DFT results

crystal, symmetry, system, method, remark, result, expt.
Nb₂CrRh, #123, -, DFT (r2SCAN), -, calculated band-gap energy 0.0 eV, -
La₃Rh₄Ge₄, #71, biaxially strained by +3% in the (001) plane, DFT (r2SCAN), -, lattice constant a 4.318 Å; b-axis lattice constant 4.373 Å; c lattice constant 24.63 Å; density 7.991 g/cc; avg. NN distance rNN 2.673 Å; minimum distance from Ge to its nearest neighbors 2.449 Å, "La3Rh4Ge4 (Immm): a = 4.175, b = 4.241, c = 25.234 Å (X-ray diffraction, on the paper's own axes); unstrained La3Rh4Ge4 (U3Ni4Si4 type, Immm): density 8.32 g/cm³"
Pb₃Si₃N₈, #174, biaxially strained by +0.8% in the (0001) plane, hybrid DFT (HSE06), -, lattice constant a 8.411 Å; c lattice constant 3.182 Å; density 6.966 g/cc; avg. NN distance rNN 1.844 Å; minimum distance from Pb to its nearest neighbors 2.072 Å; maximum distance from Pb to its first-shell neighbors 2.197 Å, -
Gd₃Pt₂AuIn₃, #189, -, PBEsol+SOC, -, density of states N(E) averaged over approximately EF ± 0.2 eV 0.570 states/eV per atom; largest single-site spin moment (m_max) 6.755 Bohr magnetons; largest single-atom μ_orb (magnitude) 0.045 Bohr magnetons, -
Co4Al3Ge, P4/mmm, at 10 GPa, DFT (PBEsol), -, lattice constant a 2.793 Å; c lattice constant 11.14 Å; density 7.439 g/cc; avg. NN distance rNN 2.401 Å, -
Rh3Ni5, Cmmm, -, BLYP, -, density of states N(E) averaged over approximately EF ± 0.2 eV 1.763 states/eV per atom; spin polarisation of the electronic states near the Fermi level -23.34 %; largest single-site spin moment (m_max) 0.623 Bohr magnetons, -
NiPtCuAl₅, #99, -, OFR2, -, density of states N(E) averaged over approximately EF ± 0.2 eV 0.345 states/eV per atom, -
Sc₃C, #167, -, mBEEF, "doubtful: the average over energy may be far from the value at the Fermi level itself, and can even change the other way", density of states N(E) averaged over approximately EF ± 0.2 eV 1.286 states/eV per atom, -